Calculated properties

With r2SCAN meta-GGA, we obtain for Er1 F1 O1 (001) (Pnma, orthorhombic) a surface energy per unit area of 1.14 J m-2.
With r2SCAN+U+rVV10, we obtain for Cu1 Li1 O2 (C2/m, monoclinic) an incompressibility of 80 GPa.
With HSE06 hybrid DFT, we obtain for hexagonal YInO<sub>3</sub> (P6<sub>3</sub>cm, hexagonal) a theoretical smallest direct gap of 3.91 eV, a D<sub>calc</sub> of 6.00 g/cm³ and a decomposition energy (negative if stable) of 1 meV per atom.
Calculations on BiW2Se4Br3 (P312) with r2SCAN meta-GGA yield a volume of 28.0 Å³ per atom.
With r2SCAN meta-GGA, we obtain for Ag2 Al1 Ti1 (P2/m, monoclinic) a shear modulus μ of 44 GPa and an elastic modulus (E) of 116 GPa.
With r2SCAN meta-GGA, we obtain for Ga2 Hf1 Zn1 (111) (P4/mmm, tetragonal) (slab: large) an E<sub>ads</sub>(H) from r2SCAN of -0.45 eV.
With r2SCAN+rVV10, we obtain for Au1 Rb1 Se3 (C2/c, monoclinic) an E<sub>f</sub> of -0.52 eV per atom.
Calculations on Ag8 Mg6 Re1 Sc3 Sn9 (Imm2, orthorhombic) with r2SCAN meta-GGA yield a D<sub>calc</sub> of 6.49 g/cm³, a cohesive energy of the solid of 3.23 eV per atom and a density of states at the Fermi level of 0.457 per eV per atom.
With HSE06 hybrid DFT, we obtain for Ge3 Te6 Y2 (C2/m, monoclinic) a theoretical smallest direct gap of 1.60 eV and a theoretical fundamental gap including spin–orbit effects of 1.46 eV.
With r2SCAN meta-GGA, we obtain for Co1 In1 Y2 (Cmcm, orthorhombic) a D<sub>calc</sub> of 6.06 g/cm³, a decomposition energy (negative if stable) of 60 meV per atom, a cohesive energy of the solid of 4.20 eV per atom and a density of states at the Fermi level of 0.45 per eV per atom.
With r2SCAN meta-GGA, we obtain for O6 Pb1 Ti2 (C2/m, monoclinic) a hydrogenic donor ionization energy E<sub>D</sub> of 12.6 meV, a donor Bohr radius of 17.9 Å and a static dielectric constant for point-charge screening of 31.4.
With r2SCAN meta-GGA, we obtain for Ga1 Pd1 Rh1 (Pnma, orthorhombic) a D<sub>calc</sub> of 10.93 g/cm³, a decomposition energy (negative if stable) of 12 meV per atom, a cohesive energy of the solid of 4.68 eV per atom and a density of states at the Fermi level of 0.54 per eV per atom.
Calculations on DyFeSi (P4/nmm) (compare: mixture) with DFT-LDA (remark: 4f levels left out) yield a LDA equilibrium volume of 16.50 Å³ per atom and an E<sub>form</sub> calculated within the LDA of -0.705 eV per atom.
Calculations on Mo26Au (Im-3m) with r2SCAN meta-GGA yield an E<sub>f</sub> of 0.06 eV per atom.
With r2SCAN+rVV10, we obtain for CsRh48Te8 (P-42m) a magnetic moment per atom of 0.00 μB/atom.
Calculations on Cu2 Ge1 Ni2 Zn3 (110) (P4/mmm, tetragonal) with r2SCAN meta-GGA (remark: on (110), next to Cu and Ni) yield a H<sub>2</sub> dissociation TS energy (r2SCAN) of 0.08 eV and a dissociative chemisorption energy of H<sub>2</sub> with fragments on neighbouring sites at the r²SCAN level of -0.25 eV.
With r2SCAN meta-GGA, we obtain for Ba3 Bi2 Na2 O7 Zn2 Zr2 (I4/mmm, tetragonal) a shear modulus μ of 32 GPa and an elastic modulus (E) of 84 GPa.
Calculations on Ho2 Mn2 O7 (P2<sub>1</sub>, monoclinic) with r2SCAN+U yield an E<sub>f</sub> of -2.89 eV per atom.
Calculations on Mo4 Si7 (P-4c2, tetragonal) with r2SCAN meta-GGA yield an E<sub>f</sub> of -0.30 eV per atom.
Calculations on Al1 Ga1 Hf2 (C2/m, monoclinic) with r2SCAN meta-GGA yield an average energy of a set of vacancies of 2.71 eV.
Calculations on 2H-MoTe<sub>2</sub> with r2SCAN+rVV10 yield an E<sub>f</sub> of -0.31 eV per atom. In experiments on MoTe2 (P21/m), the formation enthalpy is -84 kJ/mol (powder, 298.15 K, quoted from O'Hare and Hope).
Calculations on S4 Si1 Th1 (100) (I-42d, tetragonal) with r2SCAN meta-GGA yield a surface energy per unit area of 0.31 J m-2.
With r2SCAN meta-GGA, we obtain for Gd5Pb3 (P63/mcm) a shear modulus μ of 34 GPa and an elastic modulus (E) of 85 GPa.
With r2SCAN meta-GGA, we obtain for Ca1 O5 Rb1 Re1 (Cmcm, orthorhombic) a D<sub>calc</sub> of 4.90 g/cm³, a decomposition energy (negative if stable) of 17 meV per atom and a cohesive energy of the solid of 5.40 eV per atom.